DFT results

Within r²SCAN, the (10-10) face of RuNi (R-3m, rhombohedral) (slab thickness = 5.2 Å) is found to have a computed band gap of 0.00 eV.

Within PW91, the (11-20) surface of LiNbO3-type ZnSnO3 (R3c) (10.7 Å film) is found to have an electron affinity of 6.19 eV.

The (010) face of LiTi2O4 (Imm2, orthorhombic) (slab thickness = 8.0 Å) was studied in r2SCAN+D3(BJ), where its work function equals 3.00 eV.

The (100) face of CoNiSi2 (Pmn21, orthorhombic) (slab thickness = 7.9 Å) was studied in GGA-PBE, where its mean distance to the nearest neighbour equals 2.236 Å, its distance between the film's outermost nuclei equals 6.118 Å and its shortest distance between two atoms equals 2.188 Å.

TiSiC2 (P3m1, trigonal) was studied in LDA, where its computed widest gap near the Fermi level equals 1.113 eV and its computed gap between filled and empty levels equals 1.113 eV.

Within LDA, the neutral Bi vacancy (site 1 of 2) in Bi2TiWO8 (C2, monoclinic) (calculated in a cell of 24 atoms) is found to have a computed widest gap near the Fermi level of 1.844 eV and a computed gap between filled and empty levels of 0.291 eV.

ordered Ga0.25Al0.75Sb0.25As0.75 (Amm2, orthorhombic) was studied in optB88-vdW (remark: doubtful: the gap is so narrow that the bands may be crossed or inverted), where its computed band gap equals 0.13 eV.

Within PBE+D3, the (100) face of lithium metagermanate (Li2GeO3) (Cmc21, orthorhombic) (slab thickness = 9.6 Å) (remark: doubtful: it includes the strain energy of another functional's geometry) is found to have a surface energy of 0.86 J/m2.

Ta replacing W in ditungsten boride (W2B) (I4/mcm, tetragonal) (1 of 16 replaced) was studied in r²SCAN, where its density of states within about 0.4 eV of the Fermi level equals 0.485 states/eV per atom.

Within PBE+D3(BJ), a sheet of monoclinic indium monoselenide (2-layer) is found to have an electron affinity of 3.96 eV. In the lab, InSe (layered, R3m) shows an electron affinity of 4.45 eV (few layers).

Within r²SCAN, ordered Al0.25In0.25Ga0.5As (Pm, monoclinic) is found to have a volume of 24.1 Å³/atom.

Within r2SCAN+rVV10, SnSTe (P3m1) is found to have a density of states within about 0.4 eV of the Fermi level of 0.319 states/eV per atom.

θ-Al2Cu was studied in r²SCAN, where its volume equals 14.4 Å³/atom. In the lab, it shows a volume of 14.96 Å³/atom (diffraction).

Within r²SCAN, GaB5Sb3As3 (Cm, monoclinic) is found to have a mean distance from As to its 4 nearest neighbours of 2.162 Å and a mean distance from Sb to its 4 nearest neighbours of 2.331 Å.

Within PET-OMAD-S+D3(BJ) (machine-learned potential), Zn6Ga2AlBN8 (P1, triclinic) is found to have a transverse speed of sound in a polycrystal of 2.490 km/s and an elastic Debye temperature of 355.9 K.

Within r²SCAN, the (001) face of IrCoGeSi (P21, monoclinic) (slab thickness = 14.3 Å) (remark: doubtful: it includes the strain energy of another functional's geometry) is found to have a surface energy of 1.56 J/m2.

Within GGA-PBEsol, the (111) face of awaruite (Ni3Fe) (slab thickness = 6.0 Å) is found to have a surface energy of 2.38 J/m2.

WMo2VS8 (Cm, monoclinic) was studied in r²SCAN (remark: doubtful: it includes the strain energy of another functional's geometry), where its formation energy equals -0.97 eV/atom.

Within GGA-PBE, N replacing O (next to 3 Mg and 1 Zn) in ordered Mg0.5Zn0.5O (P3m1, trigonal) (5.56% N-doped, under +0.8% (0001) epitaxial strain) is found to have a lattice constant a of 3.326 Å, a lattice constant c of 5.157 Å, a mean distance from the doped site to its 4 nearest neighbours of 2.031 Å and a change in volume per atom of -0.133 %.

Within GGA-PBEsol, Mn2Fe2Co10NiPd (I4/mmm, tetragonal) is found to have a magnetic moment of 1.34 μB/atom.

A neutral Mn-on-Zn antisite in MnZn (Pm-3m) (32-atom cell, Mn-rich) was studied in GGA-PBEsol, where its formation energy equals 0.67 eV.

MnPSe3 (R-3) was studied in r2SCAN+rVV10 (remark: not the ground state; doubtful: so small a gap may close between the k-points), where its computed band gap equals 0.09 eV. As measured, MnPSe3 (R-3) has a band gap of 2.5 eV.

A (110) film of hafnium carbide (HfC) (≈14 Å thick, Hf → Ta substitution at the outermost Hf sites) was studied in LDA, where its work function equals 4.73 eV.

O replacing N in Zr2N (P42/mnm, tetragonal) (1 of 8 replaced) was studied in GGA-PBEsol, where its density of states within about 0.4 eV of the Fermi level equals 0.502 states/eV per atom.

Within LDA, the (100) surface of SrSi (Cmcm) (4.7 Å film) is found to have a computed band gap of 0.00 eV.

Within GGA-PBE, NiAs2O6 (P-31m) (remark: doubtful) is found to have a formation energy of -1.06 eV/atom.

tetrataenite (NiFe) was studied in GGA-PBEsol, where its density of states within about 0.2 eV of the Fermi level equals 0.636 states/eV per atom, its mean Fermi velocity equals 4.565 10⁵ m/s, its spin polarisation near the Fermi level equals -31.68 % and its largest spin moment on one atom equals 2.533 μB. In the lab, Fe0.5Ni0.5 (alloy, Fm-3m) shows an ordered moment of 2.6 μB (for Fe, neutron diffraction and magnetometry).

Within HSE06@PBE, the (010) surface of GeSiO4 (Cc) (13.3 Å film) is found to have a computed smallest direct gap of 4.566 eV.

The (11-20) face of ordered NiP0.5As0.5 (P-6m2, hexagonal) (slab thickness = 5.2 Å) was studied in GGA-PBE, where its work function equals 4.71 eV.

zirconium nitride (ZrN) (P63/mmc, hexagonal) was studied in r²SCAN, where its density of states within about 0.2 eV of the Fermi level equals 0.303 states/eV per atom and its mean Fermi velocity equals 6.284 10⁵ m/s.

A neutral Mo-on-S antisite defect in 2H-molybdenum disulfide (calculated in a cell of 24 atoms) was studied in vdW-DF-cx, where its net spin moment of the cell equals 2 μB and its largest spin moment on one atom equals 1.742 μB.

Cd replacing Ga in ordered GaSb0.75P0.25 (P-43m, cubic) (1 of 16 replaced) was studied in LDA, where its density of states within about 0.4 eV of the Fermi level equals 0.198 states/eV per atom.